Crystal & Symmetry & Case & Method & Remark & Result & lab value \\
\hline
Ba$_2$BiO$_3$F & P4/nmm & - & SevenNet-l3i5 (machine-learned potential) & - & V/N 21 Å3/atom & - \\
barium zinc oxide (BaZnO$_2$) & P4/nmm & - & MS2 & - & computed direct band gap 2.828 eV & - \\
Sr2NiAuAl4 & Amm2 & - & MACE-MPA-0 (machine-learned potential) & - & enthalpy of formation -0.5 eV atom⁻¹ & - \\
C$_{28}$H$_{14}$O$_6$ & P2$_1$/c & - & rVV10 & doubtful: the cell isn't fully relaxed & V/N 10 Å3/atom & volume 10.24 Å³/atom (diffraction) \\
CaTiH$_5$ & Imma & - & SevenNet-0 (machine-learned potential) & doubtful: it relaxed to a cell whose proportions differ from the given one's by over 8%; without LO-TO splitting & ω$_{max}$(Γ) 1802 cm-1 & - \\
infinite-layer GdNiO$_2$ & - & - & HISS & - & V/N 12 Å3/atom & - \\
Au$_3$Cu & Pmmn & - & PBEsol & - & bulk modulus B$_0$ 171 GPa & - \\
ZrCo$_3$ & Pm$\bar{3}$m & - & PBEsol & - & V/N 13 Å3/atom & - \\
BaMnOsO$_6$ & P312 & - & HSEsol & - & largest local spin magnetic moment μ$_{spin}$ 2.876 Bohr magnetons & - \\
Mg4YSe5 & I4/mmm & - & PET-OMAD-S (machine-learned potential) & - & VRH shear modulus G 37.20 GPa; aggregate Young's modulus Y (VRH) 92.60 GPa; c$_{11}$ 114.3 GPa; c$_{12}$ 48.12 GPa; c$_{13}$ 26.85 GPa; c$_{33}$ 113.2 GPa & - \\
Tl$_2$MnSnTe$_4$ & I$\bar{4}$2m & +2% biaxial strain in the (001) plane & r²SCAN & - & largest local spin magnetic moment μ$_{spin}$ 4.372 Bohr magnetons; E$_{strain}$ 3.168 meV atom⁻¹; average of the two in-plane principal stresses (tension taken as positive) 0.785 GPa & - \\
Fe5SnAl4 & P4/mmm & on the lattice of Fe5GaAl4 & PBEsol+DMFT & - & highest long-lived on-site d-electron moment in the paramagnetic (PM) phase 0.556 Bohr magnetons; maximum instantaneous local moment of a d shell 1.710 Bohr magnetons; quasiparticle mass enhancement 1/Z 1.629 & - \\